{"compound": "ordered Sn0.5Si0.5O2", "space_group": "Pmn21", "system": "(100)-oriented surface, 9.0 Å film", "method": "RPBE", "ionization energy [eV]": 6.01}
{"compound": "barite-type ClKO4", "system": "(001)-oriented surface, 7.3 Å film", "method": "PBEsol", "ionization energy [eV]": 7.51}
{"compound": "Cd2HgSTe2", "space_group": "Imm2", "system": "(010)-oriented surface, 4.5 Å film", "method": "r2SCAN", "ionization energy [eV]": 5.53}
{"compound": "4H-SZn", "system": "(10-10)-oriented surface, 13.3 Å film", "method": "HSEsol", "ionization energy [eV]": 6.53, "observed": "SZn (phase not stated): ionisation energy 7.5 eV"}
{"compound": "CSTl2V", "space_group": "P-6m2", "system": "(11-20)-oriented surface, 5.1 Å film", "method": "r2SCAN+rVV10", "ionization energy [eV]": 3.60}
{"compound": "S3Sb2", "system": "ultrathin sheet", "method": "PBE0@PBE", "ionization energy [eV]": 6.54}
{"compound": "AgF2Li", "space_group": "Pmn21", "system": "(100)-oriented surface, 9.4 Å film", "method": "PBEsol", "ionization energy [eV]": 5.96}
{"compound": "BaMg2P2", "space_group": "P-3m1", "system": "(11-20)-oriented surface, 11.0 Å film", "method": "PBE0@PBE", "ionization energy [eV]": 4.77}
{"compound": "GaInO4Zn", "space_group": "R3m", "system": "(11-20)-oriented surface, 6.6 Å film", "method": "vdW-DF", "ionization energy [eV]": 6.47}
{"compound": "Bi2S2Se", "system": "sheet", "method": "HSE06", "remark": "doubtful", "ionization energy [eV]": 6.55}
{"compound": "ordered Bi2S1.5Te1.5", "space_group": "Cm", "system": "(010)-oriented surface, 6.3 Å film", "method": "LDA", "remark": "doubtful: the cell's symmetry or starting geometry may have kept it from a lower structure", "ionization energy [eV]": 4.94}
{"compound": "Ca2NH", "space_group": "P-3m1", "system": "(11-20) surface, 7.0 Å film", "method": "PBE", "ionization energy [eV]": 2.38}
{"compound": "GaAlO3", "space_group": "R3c", "system": "(11-20) surface, 7.3 Å film", "method": "PBE", "ionization energy [eV]": 7.14}
{"compound": "AgSeTl", "space_group": "Pnma", "system": "(010)-oriented surface, 11.5 Å film", "method": "PBE0@PBE", "ionization energy [eV]": 5.62}
{"compound": "chalcopyrite CdGeP2", "space_group": "I-42d", "system": "(110)-oriented surface, 10.1 Å film", "method": "r2SCAN", "ionization energy [eV]": 5.59}
{"compound": "WCrO6", "space_group": "P4/n", "system": "sheet, 2 layers", "method": "HSE06", "remark": "doubtful", "ionization energy [eV]": 9.40}
{"compound": "cubic I6PtRb2", "system": "(111)-oriented surface, 12.9 Å film", "method": "LDA", "ionization energy [eV]": 5.51}
{"compound": "layered α-AlLiO2", "system": "(11-20)-oriented surface, 4.2 Å film", "method": "PBE0@PBE", "ionization energy [eV]": 6.93}
{"compound": "AlB3N4", "system": "ultrathin sheet", "method": "HSE06@PBE", "ionization energy [eV]": 6.41}
{"compound": "zinc blende GaSb", "space_group": "F-43m", "system": "(110)-oriented surface, 6.6 Å film", "method": "PBE", "ionization energy [eV]": 4.58, "observed": "ionisation energy 4.91 eV ((110) face)"}
{"compound": "ordered In0.75Ga0.25P", "space_group": "Cm", "system": "(010)-oriented surface, 8.2 Å film", "method": "r2SCAN+rVV10", "ionization energy [eV]": 5.51}
{"compound": "ordered MoS1.5Se0.5", "space_group": "C2/m", "system": "ultrathin sheet, 1 layer", "method": "LDA", "remark": "doubtful", "ionization energy [eV]": 5.63}
{"compound": "ordered Sn0.5Ge0.5", "space_group": "P63mc", "system": "(10-10)-oriented surface, 11.2 Å film, hydrogen-capped", "method": "LDA", "ionization energy [eV]": 4.48}
{"compound": "GeSi2N4", "space_group": "P21/m", "system": "(010) surface, 7.4 Å film", "method": "HSE06@PBE", "ionization energy [eV]": 6.73}
{"compound": "ferroelectric LiNbO3", "system": "(11-20)-oriented surface, 7.8 Å film", "method": "PBE", "ionization energy [eV]": 7.19}
{"compound": "Hf2ZrPtS8", "system": "sheet", "method": "PBEsol", "ionization energy [eV]": 6.21}
{"compound": "Al6As2P3Sb", "space_group": "C2", "system": "(100)-oriented surface, 12.0 Å film", "method": "HSE03", "ionization energy [eV]": 5.62}
{"compound": "BaBiBrO2", "space_group": "I4mm", "system": "(100)-oriented surface, 6.1 Å film", "method": "PBE", "ionization energy [eV]": 4.67}
{"compound": "wolframite-type MgO4W", "system": "(010)-oriented surface, 17.3 Å film", "method": "r2SCAN", "ionization energy [eV]": 7.26}
{"compound": "BiSb3Se2Te4", "space_group": "Cm", "system": "(010)-oriented surface, 4.2 Å film", "method": "LDA", "ionization energy [eV]": 5.26}
{"compound": "W2S3Se", "space_group": "Cm", "system": "sheet, 1 layer", "method": "r2SCAN", "remark": "doubtful", "ionization energy [eV]": 5.53}
{"compound": "I2Pb", "space_group": "P63mc", "system": "ultrathin sheet, 4 layers", "method": "HSE06@PBE", "ionization energy [eV]": 6.54}